Calculated properties

With PET-OMat-S (machine-learned potential), we obtain for Sc<sub>3</sub>TiSn<sub>2</sub>N<sub>2</sub> [P3m1, No. 156] a shear modulus (Hill average) of 76.56 GPa, a Young's modulus (Hill average) of 186.8 GPa, an elastic constant C11 of 210.9 GPa, an elastic constant C12 of 68.82 GPa, an elastic constant C13 of 53.85 GPa and an elastic constant C33 of 227.0 GPa.

With DFT (LDA), we obtain for FePtAl<sub>2</sub> [P4/mmm, No. 123] a calculated band gap of 0.00 eV.

Calculations on Fe<sub>3</sub>CoPtNi<sub>7</sub> [Pmmm, No. 47] with hybrid DFT (HSE06) yield a calculated band gap of 0.00 eV.

Calculations on SrPtGe<sub>3</sub> [I4mm, No. 107] (under biaxial strain of -1.5% in the (001) plane) with DFT (r2SCAN) yield a lattice constant a of 4.446 Å, a lattice constant c of 10.27 Å, a density of 8.191 g/cm³, a mean distance to the nearest neighbour of 2.650 Å, a shortest distance from Ge to its first shell of neighbours of 2.476 Å and a longest distance from Ge to its first shell of neighbours of 2.689 Å. When unstrained SrPtGe3 (I4mm) is measured, a = 4.486, c = 10.136 Å (X-ray powder diffraction).

Calculations on TiTaFeRh [F-43m, No. 216] with DFT-PBEsol yield a bulk modulus of 216 GPa.

Calculations on GdVO<sub>4</sub> [I4<sub>1</sub>/amd, No. 141] (under uniaxial strain of +1.5% in the [110] direction) with DFT-PBEsol yield a magnetic moment of 1.17 μB/atom.

Calculations on TiRuNiSi<sub>3</sub> [R3m, No. 160] with PET-OMat-S (machine-learned potential) yield a lowest optical phonon at the zone centre (negative if imaginary) of 121.0 cm⁻¹.

With hybrid DFT (HSE06), we obtain for CuGe$_{2}$PdSr [I$\bar{4}$m2, no. 119] a density of states within about 0.2 eV of the Fermi level of 0.361 states/eV per atom.

With r2SCAN+rVV10, we obtain for Si<sub>2</sub>H<sub>2</sub>Cl<sub>4</sub> [P2<sub>1</sub>/c, No. 14] a volume of 22.6 Å³/atom.

With DFT (r2SCAN), we obtain for CuScS<sub>2</sub> [I-42d, No. 122] a volume of 20.9 Å³/atom. As measured, CuScS2 (P3m1) has a volume of 18.40 Å³/atom (diffraction).

Calculations on BaCu<sub>2</sub>SnGe [I4mm, No. 107] with MACE-MPA-0 (machine-learned potential) yield a volume of 22.5 Å³/atom.

Calculations on Cd<sub>6</sub>BeTe<sub>7</sub> [R3m, No. 160] with MACE-MPA-0 (machine-learned potential) yield a bulk modulus of 36 GPa.